Computed values

crystal & space group & case & functional & mean atomic volume [A^3/atom] & experiment \\
\hline
gallium monophosphide & R-3m & +1.2% biaxial strain in the (0001) plane & MACE-MPA-0 (machine-learned potential) & 21 & unstrained GaP (F-43m): volume = 20.24 Å³/atom (diffraction) \\
galena (lead monosulfide) & Fm-3m & +1.2% uniaxial strain along [001] & r2SCAN meta-GGA & 27 & unstrained PbS (Fm-3m): volume = 25.86 Å³/atom (120 K, diffraction) \\